Ga3AlO6 (Cm)
functional: SevenNet-0 (machine-learned potential)
volume: 10.6 Å³ per atom

Co2NiCu2 (No. 44)
functional: EAM (force field)
bulk modulus: 158 GPa

Sn5C3 (No. 215)
functional: DFT (PBEsol)
density: 6.522 g/cm³
mean distance to the nearest neighbour: 2.320 Å
lattice constant a: 5.432 Å
mean distance from the Sn site to its 4 nearest neighbours: 2.412 Å

TaReSe3Te (No. 156)
functional: rev-vdW-DF2
density: 9.020 g/cm³
mean distance to the nearest neighbour: 2.599 Å
lattice constant a: 3.480 Å
lattice constant c: 12.84 Å
mean distance from the Re site to its 6 nearest neighbours: 2.541 Å

ScCuZr2O6 (No. 121)
functional: RPBE
remark: doubtful: it includes the strain energy of another functional's geometry
energy of formation: -2.49 eV per atom

GaNbP2I2 (No. 10)
functional: PBE+D3(BJ)
density of states within about 0.2 eV of the Fermi level: 0.528 states/eV per atom

MnCo2Ge (Fm-3m)
functional: DFT (PBE)
energy of formation: -0.24 eV per atom
measured: formation enthalpy -127 kJ/mol (give or take 0.031, at 298 K, by direct synthesis calorimetry)

Hf2SnSiO8 (P-1), +1% biaxial strain in the (010) plane
functional: DFT (PBEsol)
theoretical smallest direct gap: 2.871 eV

3R-calcium digermanide
functional: MACE-MPA-0 (machine-learned potential)
volume: 24.0 Å³ per atom

LiSbS2 (No. 156)
functional: r2SCAN+D3(BJ)
remark: doubtful: it includes the strain energy of another functional's geometry
energy of formation: -0.72 eV per atom

NbWSe4 (No. 187), under biaxial strain of -2.4% in the (0001) plane
functional: DFT (r2SCAN)
density of states within about 0.2 eV of the Fermi level: 0.435 states/eV per atom

ordered Zr0.2Hf0.8N (No. 166)
functional: DFT (r2SCAN)
theoretical band gap: 0.00 eV

CdMnSe2 (C2/m), +1% biaxial strain in the (010) plane
functional: optB88-vdW
net moment: 0.00 μB per atom

Bi2Te3 (bismuth(III) telluride) (No. 166)
functional: PET-OMAD-S+D3(BJ) (machine-learned potential)
volume: 31.5 Å³ per atom
measured: volume 33.95 Å³/atom (diffraction)

rhombohedral potassium niobium oxide, under uniaxial strain of +1% in the [11-20] direction, other dimensions fixed
functional: DFT (r2SCAN)
mean electron mass: 0.90 electron masses

tausonite (strontium titanium oxide), under biaxial strain of +0.5% in the (001) plane
functional: DFT (PBE)
energy relative to the unstrained cell: 0.565 meV/atom
mean in-plane stress, positive in tension: 1.700 GPa

VMoO5 (vanadyl molybdate) (No. 85), under biaxial strain of -2.4% in the (001) plane
functional: DFT-LDA
density of states within about 0.4 eV of the Fermi level: 0.258 states/eV per atom
spin polarisation near the Fermi level: 15.36 %
largest spin moment on one atom: 0.318 μB
measured: unstrained VMoO5 (P4/n): ordered moment 0.41 μB (for V, 2 K, neutron powder diffraction)

BaSrZr2O6 (No. 65)
functional: SevenNet-l3i5+D3(BJ) (machine-learned potential)
energy of formation: -3.30 eV per atom

titania-II (No. 60), under biaxial strain of -0.5% in the (010) plane
functional: GFN1-xTB (tight binding)
energy relative to the unstrained cell: 0.402 meV/atom
mean in-plane stress, positive in tension: -1.427 GPa

NaLi3C2O6 (No. 12), pressurized to 4 GPa
functional: HSE06@PBE
theoretical band gap: 6.42 eV

IrCo3 (Pm-3m)
functional: PET-OMat-S (machine-learned potential)
volume: 11.8 Å³ per atom

Zr4CN3 (No. 221), under biaxial strain of -1.2% in the (001) plane
functional: PET-MAD-S 1.6 (machine-learned potential)
volume: 12.1 Å³ per atom

WC-type tantalum mononitride, under uniaxial strain of +3.6% in the [0001] direction, other dimensions fixed
functional: DFT (r2SCAN)
density of states within about 0.2 eV of the Fermi level: 0.028 states/eV per atom
energy relative to the unstrained cell: 35.03 meV/atom
uniaxial stress, positive in tension: 27.95 GPa

FeCr2S4 (iron thiochromite) (No. 227), uniaxial strain ∥ [110]: -1.2%
functional: hybrid DFT (HSE06)
largest spin moment on one atom: 3.224 μB
measured: unstrained FeCr2S4 (Fd-3m): ordered moment 3.69 μB (for Fe, 4 K, neutron powder diffraction)